H6 Mg1 Y1 (P4/mmm, #123) | r2SCAN | mean atomic volume: 8 Å³/atom
PbTeO3 (P41) | HSE06 | calculated electronic band gap: 3.8 eV
Ca1 O3 Te1 (P2₁, #4) | r2SCAN | ρ: 4.17 g cm⁻³ | E_hull (compound itself excluded from the hull): 16 meV atom⁻¹ | cohesive energy (E_coh): 4.69 eV atom⁻¹
B3 Nb3 Ni1 (Cmcm, #63) | PBE | formation energy per atom: -0.7 eV atom⁻¹
Ag1 C2 Rb1 (P4/mmm, #123) | r2SCAN | ε_∞ (r2SCAN): 3.16
Mn4 Os1 (I4/m, #87) | r2SCAN | largest local moment: 3.55 μB | volume magnetization μ_0M: 0.00 T | abs(P(E_F)): 0.0 % | magnetic energy difference ΔE = E_other − E_FM (lowest-energy other order): -318 meV per magnetic atom
Na9 Nb1 O16 Sm6 (P2/m, #10) | HSE06 (remark: 4f moments left out) | magnetization M: 0.0 μB/atom
Al2 B2 C1 (P6₃/mmc, #194) | r2SCAN | ρ: 3.23 g cm⁻³ | E_hull (compound itself excluded from the hull): 161 meV atom⁻¹ | cohesive energy (E_coh): 5.44 eV atom⁻¹ | electronic density of states at the Fermi level N(E_F): 0.11 per eV per atom
Rb4Ge4Si3O16 (R3m) | r2SCAN | mean atomic volume: 16 Å³/atom
BeMnSiO4 (Cc) | r2SCAN+U | magnetization M: 0.0 μB/atom
Co1 H1 O2 (Pnma, #62) | r2SCAN+rVV10 | magnetization M: 0.0 μB/atom
Au3 In5 Sb1 (Imm2, #44) | r2SCAN | ρ: 9.82 g cm⁻³ | E_hull (compound itself excluded from the hull): 30 meV atom⁻¹ | cohesive energy (E_coh): 3.00 eV atom⁻¹ | electronic density of states at the Fermi level N(E_F): 0.30 per eV per atom
I1 Os1 Y1 (P3̄m1, #164) | r2SCAN+rVV10 | mean atomic volume: 29 Å³/atom
O1 Sb2 Yb4 (I4/mmm, #139) | r2SCAN+rVV10 | ρ: 9.34 g cm⁻³ | E_hull (compound itself excluded from the hull): -41 meV atom⁻¹ | cohesive energy (E_coh): 4.32 eV atom⁻¹ | electronic density of states at the Fermi level N(E_F): 0.13 per eV per atom
CeRh2Si (Cmcm) | PBE | mean atomic volume: 18 Å³/atom; vs lab value: volume = 18.22 Å³/atom (diffraction)
N3 Pa1 Sb2 U2 (P4/nmm, #129) | r2SCAN | ρ: 10.33 g cm⁻³ | E_hull (compound itself excluded from the hull): 47 meV atom⁻¹ | cohesive energy (E_coh): 6.02 eV atom⁻¹ | electronic density of states at the Fermi level N(E_F): 0.51 per eV per atom
Cd2 Fe2 Mn5 S10 (C2, #5) | r2SCAN+rVV10 | E_hull (compound itself excluded from the hull): 40 meV atom⁻¹
Al1 Na1 O2 (P3₁21, #152) | DD-r2SCANH | calculated electronic band gap: 8.3 eV
B7 Si5 U3 (Pm, #6) | r2SCAN (remark: the magnetic order is undecided) | largest local moment: 2.25 μB | volume magnetization μ_0M: 0.00 T | abs(P(E_F)): 0.0 % | magnetic energy difference ΔE = E_other − E_FM (lowest-energy other order): -46 meV per magnetic atom
Be1 Cu1 Se3 Zn1 (Cc, #9) | HSE06 | calculated electronic band gap: 0.0 eV
K2Mn3F12 (R3m) | r2SCAN+U (remark: the magnetic order is undecided) | largest local moment: 4.04 μB | volume magnetization μ_0M: 0.20 T | magnetic energy difference ΔE = E_other − E_FM (lowest-energy other order): -2 meV per magnetic atom
H2 Pb3 Yb7 (I4/mmm, #139) | r2SCAN | shear modulus: 27.6 GPa | Young's modulus: 68 GPa
rhombohedral Ni₃Se₂ | r2SCAN | ρ: 7.46 g cm⁻³ | E_hull (compound itself excluded from the hull): -21 meV atom⁻¹ | cohesive energy (E_coh): 4.09 eV atom⁻¹ | electronic density of states at the Fermi level N(E_F): 0.44 per eV per atom; vs lab value: density = 7.2 g/cm³ (rhombohedral, pycnometer)
Cr (Im-3m) | PBE | largest local moment: 1.02 μB | volume magnetization μ_0M: 0.00 T | abs(P(E_F)): 0.0 % | magnetic energy difference ΔE = E_other − E_FM (lowest-energy other order): -13 meV per magnetic atom; vs lab value: ordered moment = 0.4 μB (for Cr, neutron diffraction)
Ca2CuZn2Sb3 (P-3m1) | HSE06 | mean atomic volume: 25 Å³/atom
Mn1 Re1 Si1 (Pnma, #62) | r2SCAN | largest local moment: 3.54 μB | volume magnetization μ_0M: 0.00 T | abs(P(E_F)): 0.0 % | magnetic energy difference ΔE = E_other − E_FM (lowest-energy other order): -123.8 meV per magnetic atom
Cu1 Rb1 S1 (Cmcm, #63), non-spin-polarized | r2SCAN | mean atomic volume: 30 Å³/atom
Ba1 O3 Rh1 (R3̄c, #167) | r2SCAN | mean atomic volume: 13 Å³/atom; vs lab value: Ba1 O3 Rh1 (P63/mmc): volume = 13.78 Å³/atom (diffraction)
Ca3 Mg1 (Pm3̄m, #221) | PBE | magnetization M: 0.0 μB/atom
B1 O3 Ti1 (C2/c, #15) | r2SCAN+U | ρ: 3.73 g cm⁻³
Li17Mg12 (I-43m) | PBEsol | mean atomic volume: 21 Å³/atom
Hg2OCl (C2/c) | HSE06 | calculated minimum vertical gap between the valence and conduction bands: 2.96 eV